{"formula": "TaNb5C5", "sg": "#8", "xc": "DFT-PBE", "theoretical band gap [eV]": 0.00}
{"formula": "NaInO2", "sg": "#166", "case": "20 GPa", "xc": "DFT-PBEsol", "theoretical band gap [eV]": 2.48, "lab value": "NaInO2 (R-3m) at ambient pressure: band gap 3.85 eV (powder, diffuse reflectance)"}